Calculated properties

| Compound | Space group | Case | Theory | Remark | Result | observed |
|---|---|---|---|---|---|---|
| Ti2Ni2AlSb | R3m | - | PET-OMat-S (machine-learned potential) | - | formation energy from the elements -0.57 eV per atom | - |
| ZrTiO4 | I-4m2 | -1.5% [001] uniaxial strain | DFT (PBE) | - | effective mass of electrons 0.76 m0 | - |
| W2MoTe2SSe3 | - | sheet, -1.5% biaxial strain in its plane | DFT (PBEsol) | doubtful | effective mass of electrons 0.80 m0 | - |
| CdZnTe2 | P3m1 | ε_biax = -1% in the (0001) plane | DFT (PBE) | - | volume per atom 32.1 Å3/atom | - |
| WSnS2Te2 | Imm2 | ε_biax = +1% in the (100) plane | DFT (PBEsol) | - | volume per atom 28.1 Å3/atom | - |
| KNaBi2O6 | R3 | lattice parameters set to KNaNb2O6 values | r2SCAN meta-GGA | - | calculated band gap Eg 1.90 eV | - |
| TaNbCN | P4/mmm | ε_biax = -2.4% in the (001) plane | DFT (PBE) | - | calculated band gap Eg 0.00 eV | - |
| MoW4Ge3Si7 | Cm | - | PET-OMat-S (machine-learned potential) | without LO-TO splitting | highest Γ-point phonon frequency 399 cm-1 | - |
| MnFeCo4Ni2 | P3m1 | ε_biax = -2% in the (0001) plane | DFT (PBEsol) | - | unit-cell parameter a 2.404 angstrom; lattice parameter c 16.13 angstrom; calculated density 9.540 g/cm^3; mean distance to the closest neighbouring atom 2.396 angstrom; shortest Mn–neighbor distance in the first coordination shell 2.371 angstrom; maximum distance from Mn to its first-shell neighbors 2.456 angstrom | - |
| CdI2-type PtSe2 | - | - | optB88-vdW | doubtful: it relaxed to a cell whose proportions differ from the given one's by over 8% | elastic constant C44 21.24 GPa; polycrystalline Poisson's ratio ν (Hill average) 0.239; longitudinal wave velocity of the polycrystalline aggregate 2.993 km s⁻¹; polycrystalline transverse sound velocity 1.753 km s⁻¹; ΘD (elastic) 206.1 K | - |
| HfSnS4 | - | two-dimensional structure | HSE06 hybrid DFT | - | CBM depth below vacuum 6.07 eV | - |
| YTaO4 | P21 | - | HSE06@PBE | - | calculated min. direct gap 5.224 eV | YTaO4 (C2/c): optical gap = 5.0 eV (single crystal, absorption edge from Tauc plots of polarized transmittance) |